As1 Ca3 N1 (Pnma), start: r²SCAN
functional: GW (G0W0 from r2SCAN)
calculated electronic band gap: 2.11 eV

CdI2-type MgI2
functional: r2SCAN+rVV10
V/N: 34.3 Å3/atom
experiment: volume 34.18 Å³/atom (150 K, diffraction)

Al4 Cr1 (I4/m)
functional: r²SCAN
density: 3.53 g/cm3
energy relative to the most stable decomposition products: 58 meV per atom
cohesive energy E_c: 3.67 eV per atom
DOS at the Fermi level: 0.44 per eV per atom

B2 Re5 W1 (Amm2)
functional: r²SCAN
E_form: -0.23 eV per atom